First-principles data

| crystal | space group | case | experimental value | theory | remark | result |
|---|---|---|---|---|---|---|
| V2CrRh5 | Imm2 | - | - | GGA-PBEsol | - | E<sub>f</sub> -0.30 eV/atom |
| C16H11ISe | P1 | - | - | r2SCAN+D4 | - | electron band mass 2.50 m0 |
| Fe<sub>9</sub>Ge | C2/m | - | - | MACE-MPA-0 (machine-learned potential) | without LO-TO splitting | top zone-centre optical mode 266 cm-1 |
| Hf<sub>3</sub>MgC | Pm-3m | - | - | MS-PBEl | - | near-Fermi-level density of states (DOS, window half-width ≈ 0.2 eV) 0.421 states/eV per atom |
| NbInP<sub>2</sub>O<sub>8</sub> | C2/m | at 6 GPa | - | r2SCAN meta-GGA | - | volume per atom 13.0 A^3/atom |
| Ga<sub>4</sub>PAsBiSb | Pm | - | - | r2SCAN meta-GGA | - | average Ga-site bond length (4 nearest neighbors) 2.558 angstrom |
| BiPOS<sub>2</sub> | P4/nmm | - | - | BEEF-vdW | - | volume per atom 19.1 A^3/atom |
| Ru<sub>3</sub>Ta | Pm-3m | in the unit cell of VRu<sub>3</sub> | - | HSE06 hybrid DFT | - | incompressibility 445 GPa |
| Zn<sub>3</sub>Hg<sub>3</sub>CdTe<sub>7</sub> | R3m | - | - | r2SCAN meta-GGA | - | E<sub>f</sub> -0.38 eV/atom |
| RhMo<sub>3</sub> | Pm-3n | - | - | PET-OMat-S (machine-learned potential) | - | shear modulus (VRH average) 79.76 GPa; Hill-averaged Young's modulus 215.7 GPa; C11 379.7 GPa; C12 175.8 GPa; C44 67.63 GPa; Poisson's ratio from the Hill-averaged bulk and shear moduli 0.352 |
| Pd<sub>3</sub>Sc<sub>2</sub>Y | P4/mmm | - | - | GGA-PBEsol | - | volume per atom 18.5 A^3/atom |
| LiICl2 | P63/mmc | at 2 GPa | - | N12-SX | - | lowest photon energy hν with α ≥ 10 μm⁻¹ 4.567 eV; R(589 nm) 12.45 %; optical constant n at 589 nm 2.090; 589 nm extinction coefficient 0.008; optical constant n at 193 nm 1.038; 193 nm extinction coefficient 1.276 |
| ZnBeCu<sub>4</sub>Ge<sub>2</sub>Se<sub>6</sub>Te<sub>2</sub> | Pm | +1.6% biaxial strain parallel to (001) | - | PET-OMat-S (machine-learned potential) | - | volume per atom 23.5 A^3/atom |
| Hf2VTe6 | C2/m | - | - | r2SCAN+D3(BJ) | doubtful: it includes the strain energy of another functional's geometry | E<sub>f</sub> -0.78 eV/atom |
| Cs3K2AuAs2 | R-3m | - | - | PET-OMat-S (machine-learned potential) | - | volume per atom 38.1 A^3/atom |
| N | P-1 | at 3 GPa | N2 (Pa-3): optical gap = 8.5 eV (film, 6 K, VUV absorption) | PBEsol+D3 | - | calculated bandgap energy 6.08 eV |
| Si<sub>6</sub>H<sub>18</sub>F<sub>2</sub>N<sub>2</sub>Pd | C2/m | - | - | r2SCAN+rVV10 | - | E<sub>f</sub> -0.25 eV/atom |
| SrMg2Hg2 | I4/mmm | +2.4% biaxial strain in the (100) plane, other dimensions held | - | r2SCAN meta-GGA | - | average nearest-neighbor distance 3.040 angstrom; shortest Sr–neighbor distance in the first coordination shell 3.567 angstrom; maximum distance from Sr to its first-shell neighbors 4.037 angstrom |
| SnCu<sub>6</sub>Ge | P4/mmm | - | - | GGA-PBEsol | without LO-TO splitting | top zone-centre optical mode 217 cm-1 |
| ZnMgO<sub>2</sub> | C2/m | -3% biaxial strain parallel to (001) | ZnMgO2 (alloy, P63mc): band gap = 4.5 eV (film) | HSE06 hybrid DFT | - | calculated bandgap energy 4.18 eV |
| Co<sub>2</sub>Ta | Fd-3m | under uniaxial strain of -4.5% in the [111] direction, other dimensions fixed | - | SevenNet-l3i5 (machine-learned potential) | - | ΔE vs. the undeformed cell 34.78 meV per atom; uniaxial stress (+ tensile, − compressive) -20.29 GPa |
| Cu3In2Sb | Amm2 | - | - | PET-OMAD-S (machine-learned potential) | - | E<sub>f</sub> 0.14 eV/atom |
| Nb<sub>7</sub>Ti | P4/mmm | - | - | SevenNet-l3i5 (machine-learned potential) | without LO-TO splitting | top zone-centre optical mode 201 cm-1 |
| Pb3GeSn2 | P3m1 | - | - | HSE06 hybrid DFT | - | calculated bandgap energy 0.00 eV |
| SnSiO<sub>3</sub> | P2/c | - | - | r2SCAN meta-GGA | - | volume per atom 14.9 A^3/atom |
| Hf3TiPt6 | Amm2 | +0.5% biaxial strain in the (001) plane | - | GGA-PBEsol | - | calculated bandgap energy 0.00 eV |
| FeCo2Al3 | I4/mmm | I4/mmm order with 67% unlike pairs | - | GGA-PBEsol | - | E<sub>f</sub> -0.55 eV/atom |
| Mg<sub>2</sub>C (dimagnesium carbide) | Fm-3m | under uniaxial strain of +2% in the [111] direction | - | PET-OMat-S (machine-learned potential) | - | volume per atom 13.7 A^3/atom |
| MnCo2Ge | Fm-3m | +3% biaxial strain in the (001) plane, other dimensions held | unstrained MnCo2Ge (Fm-3m): ordered moment = 3.25 μB (for Mn, XMCD) | HSE06 hybrid DFT | - | near-Fermi-level density of states (DOS, window half-width ≈ 0.2 eV) 0.462 states/eV per atom; spin polarization near the Fermi level -35.75 %; maximum local spin moment 3.793 μ_B |
| PdNi<sub>2</sub>Co | P4/mmm | under biaxial strain of +2% in the (001) plane, other dimensions fixed | - | GGA-PBEsol | - | orbital magnetic moment of the most magnetic element 0.084 μ_B; ΔE vs. the undeformed cell 12.77 meV per atom; ⟨σ<sub>∥</sub>⟩ (tension positive) 8.555 GPa |
| ZnCuRuMg | Pmmm | +3.6% biaxial strain parallel to (001) | - | vdW-DF2 | - | volume per atom 15.8 A^3/atom |
| Cs2AuSb | Cmcm | - | - | GGA-PBEsol | doubtful | static dielectric constant ε<sub>0</sub> 12.9 |